First-principles data

| Formula | Symmetry | System | Theory | Result | lab value |
|---|---|---|---|---|---|
| GaSe | P63/mmc | - | rev-vdW-DF2 | volume 21.6 Å³/atom | GaSe (P-6m2): volume = 24.14 Å³/atom (diffraction) |
| trigonal lithium zirconium nitride (Li2ZrN2) | P-3m1, no. 164 | +3% axial strain along [11-20] at fixed cross-section | GGA-PBE | calculated band gap 1.75 eV | - |